Calculated properties

When greenockite (CdS) (biaxially strained by +1% in the (0001) plane) is calculated with DFT-PBEsol (remark: without LO-TO splitting), the highest Γ-point phonon frequency is 292 1/cm. Experimentally, CdS (F-43m) has a highest zone-centre phonon of 246 cm⁻¹ (film, 4.1 nm, 100 K, in situ resonant Raman). When LaMo2B2 in I4/mmm is calculated with PET-OMat-S (machine-learned potential) (remark: without LO-TO splitting), the highest Γ-point phonon frequency is 469 1/cm. We ran DFT (LDA) on zinc-blende AlP in F-43m (-1.6% biaxial strain in the (110) plane) (remark: without LO-TO splitting) and found that its highest Γ-point phonon frequency is 459 1/cm. Experimentally, unstrained AlP (zincblende, F-43m) has a zone-centre TO phonon of 54.5 meV. We ran PET-OMat-S (machine-learned potential) on ZnIn2 in Fm-3m (remark: without LO-TO splitting) and found that its highest Γ-point phonon frequency is 115 1/cm. We ran PET-OMAD-S (machine-learned potential) on GaScIn2N4 in R-3m (remark: without LO-TO splitting) and found that its highest Γ-point phonon frequency is 601 1/cm. When B2 RuGa in Pm-3m (-1% biaxial strain in the (110) plane) is calculated with PET-MAD-S 1.6 (machine-learned potential) (remark: without LO-TO splitting), the highest Γ-point phonon frequency is 230 1/cm. We ran DFT-PBEsol on WVN2 in P-6m2 (remark: without LO-TO splitting) and found that its highest Γ-point phonon frequency is 634 1/cm. We ran DFT-PBEsol on rock-salt TaC (external pressure of 4 GPa) (remark: without LO-TO splitting) and found that its highest Γ-point phonon frequency is 575 1/cm.